Computed values

| Crystal | Symmetry | Case | Functional | Remark | Result | experimental value |
|---|---|---|---|---|---|---|
| monoclinic Pb6 S3 Se2 Te1 (100) surface | C2/m | 6.4 Å film | PBE | doubtful: it includes the strain energy of another functional's geometry | surface energy 0.47 J/m2 | - |
| orthorhombic In1 Lu1 Ni2 Y1 | Amm2 | - | MACE-MPA-0 (machine-learned potential) | - | formation energy -0.55 eV/atom | - |
| monoclinic Hf1 N3 Nb1 Ta1 | P21/m | V_Nb[0], 24-atom cell, from the pure elements | PBEsol | - | formation energy 0.97 eV | - |
| In2GaPAs2 | Imm2 | (100) surface, 8.4 Å film | PBE | - | surface energy 0.47 J/m2 | - |
| monoclinic Ir1 Pt1 Si2 | P21/m | - | SevenNet-l3i5 (machine-learned potential) | - | volume 15.1 Å³/atom | - |
| beta-Li3PO4 | - | Mn_Li (site 1 of 2), 16.7% Mn | LDA+U | doubtful: the cells may differ in a second way, such as a distortion that only some of them made, so their differences needn't come from the stated change | largest spin moment on one atom 4.069 μB | - |
| Au | Im-3m | (110) surface, 4.6 Å film | r2SCAN | doubtful: it includes the strain energy of another functional's geometry | surface energy 0.86 J/m2 | Au (Fm-3m): mean surface energy = 1.39 J/m² (polycrystal) |
| rock-salt InN | - | V_In[0], 32-atom cell, In-rich | MACE-MPA-0 (machine-learned potential) | - | formation energy 2.02 eV | - |
| NaCl-type AgCl (001) surface | - | 8.2 Å film | PBEsol | - | calculated band gap 0.97 eV | bulk AgCl (Fm-3m): band gap = 3.2 eV (indirect) |
| alpha-quartz SiO2 | P3221 | - | Vashishta (force field) | - | volume 12.6 Å³/atom | volume = 12.56 Å³/atom (298 K, diffraction) |
| orthorhombic MnP | Pnma | - | CHGNet 0.3.0 (machine-learned potential) | - | volume 11.9 Å³/atom | volume = 12.34 Å³/atom (diffraction) |
| trigonal ordered Ge0.25Si0.75 | P3m1 | V_Si[0] (site 7 of 9), 36-atom cell | HSEsol | doubtful: the moment doesn't fit the electron count, so bands are partly filled on this k-mesh | calculated gap between filled and empty levels 0.000 eV; net spin moment of the cell 2.5 μB; largest spin moment on one atom 0.175 μB | - |
| wurtzite SiC (10-10) surface | - | 5.4 Å film, hydrogen-capped | r2SCAN+rVV10 | - | electron affinity 1.45 eV | - |
| AgCu2Sn | P21/m | - | SevenNet-0 (machine-learned potential) | - | volume 16.1 Å³/atom | - |
| orthorhombic ordered Ta0.5Nb0.5Sb (100) surface | Imm2 | 5.5 Å film | LDA | - | surface energy 1.92 J/m2 | - |
| HfZr2N3 | P21/m | neutral N vacancy (next to 3 Hf and 3 Zr), 24-atom cell, from the pure elements | PBEsol | - | formation energy 3.68 eV | - |
| rhombohedral Bi2 Te3 | R-3m | 2D sheet, 1 layer | LDA | - | ionization potential 5.59 eV | Bi2 Te3 (R-3m): ionisation energy = 5.3 eV (photoemission threshold) |
| In3NAs2 | Imm2 | (100) surface, 6.0 Å film | PBEsol | - | calculated band gap 0.64 eV | - |
| rhombohedral Al1 C1 Nb2 | R-3m | P_C, 1 in 7 | LDA | - | density of states within about 0.4 eV of the Fermi level 0.591 states/eV per atom | - |
| rhombohedral Cu4 Pt1 (10-11) surface | R-3m | 9.1 Å film | revPBE | - | work function 4.50 eV | - |
| trigonal Al1 As1 In1 P1 | P3m1 | C_As, 1 in 9 | PBE+D3(BJ) | - | calculated widest gap near the Fermi level 0.743 eV; calculated gap between filled and empty levels 0.000 eV | - |
| Fe2Ni3 | - | (001) film, about 13 Å thick ({110} on the underlying cubic axes) | r2SCAN | - | magnetic moment 1.60 μB/atom | - |
| orthorhombic S4 Sn1 Ti1 (110) surface | Imma | 5.1 Å film | PBE+rVV10L | - | ionization potential 6.07 eV | - |
| Si8GeC7 | Pm | - | PET-MAD-S 1.6 (machine-learned potential) | - | volume 11.8 Å³/atom | - |